First-principles data

According to PBE0, BSb (boron antimonide) (space group P63/mmc) (remark: doubtful: the run may have ended in a false, metastable or unconverged electronic or spin state) has a theoretical energy gap of 0.0 eV.
According to HSE06@PBE, GeSi3O8 (space group P2/m) (-0.8% uniaxial strain along [100]) has a theoretical energy gap of 5.9 eV.
At the r2SCAN level, LaBi3O8 (space group Cm) shows a theoretical energy gap of 1.0 eV.
At the PBE level, wurtzite aluminium antimonide shows a theoretical energy gap of 0.9 eV. Experimentally, AlSb (F-43m) has a band gap of 1.6 eV (300 K).
At the HSE06@PBE level, CdZn2HgSe2Te2 (space group Cmm2) (+4.5% [010]/[100] shear strain) shows a theoretical energy gap of 0.9 eV.
According to GLLB-SC, Mo4SSe7 (space group P3m1) has a theoretical energy gap of 1.0 eV.
At the PBE0@PBE level, PbGeSSe (space group Pm) shows a theoretical energy gap of 1.2 eV.
According to PBEsol, ordered Ge2.5Si0.5N4 (space group I-4) (under biaxial strain of +2% in the (001) plane) has a theoretical energy gap of 2.0 eV.
According to PBE, PdCo3 (space group R-3m) (-2.25% equibiaxial strain in (0001), other strain components zero) has a theoretical energy gap of 0.0 eV.
At the WC level, Cu2MnSn (space group Cmcm) (under biaxial strain of -1.5% in the (100) plane) shows a theoretical energy gap of 0.0 eV.
At the HSE06@PBE level, GaBNP (space group P-6m2) (under biaxial strain of -0.5% in the (0001) plane) shows a theoretical energy gap of 1.3 eV.
According to RPBE+D3, GaAlNP (space group Pmc21) (under biaxial strain of +1.5% in the (001) plane) has a theoretical energy gap of 0.3 eV.
At the HSE03 level, Sr2TiRuO6 (space group I4/m) shows a theoretical energy gap of 0.0 eV.
At the PBEsol+D3(BJ) level, In2CS (space group P3m1) (under biaxial strain of -1% in the (0001) plane) shows a theoretical energy gap of 0.0 eV.
According to PBEsol, Li2ZrMoO4 (space group P-6m2) (-1.5% biaxial strain in the (0001) plane) has a theoretical energy gap of 0.0 eV.
At the PBE level, β-trisilicon tetranitride (space group P63/m) (under biaxial strain of +2% in the (0001) plane) shows a theoretical energy gap of 4.2 eV. As measured, unstrained Si3N4 (amorphous) has a band gap of 5.0 eV (stoichiometric).
At the LDA level, ZrTiMo2Si4 (space group Pmm2) shows a theoretical energy gap of 0.0 eV.
According to GLLB-SC, K2Se (space group P63/mmc) has a theoretical energy gap of 4.8 eV.
At the HSE06@PBE level, zinc-blende magnesium sulphide (+0.75% uniaxial strain parallel to [111]) shows a theoretical energy gap of 4.4 eV.
According to PBE+D3(BJ), W2Re2Se7Te (space group Pm) has a theoretical energy gap of 0.0 eV.
According to PBE0, Cu2AlGaO4 (space group P-3m1) has a theoretical energy gap of 3.0 eV. Experimentally, CuAl0.5Ga0.5O2 (alloy, R-3m) has a band gap of 2.84 eV (optical absorption).
According to PBE0@PBE, Sn2GeSi3N8 (space group Pm) (under biaxial strain of -1% in the (001) plane) has a theoretical energy gap of 4.0 eV.
At the HSE06 level, Na4SiO4 (tetrasodium orthosilicate) (space group P-1) (-3% uniaxial strain parallel to [010]) shows a theoretical energy gap of 4.8 eV.
At the HSE06 level, HfZrS4 (space group P3m1) shows a theoretical energy gap of 1.8 eV.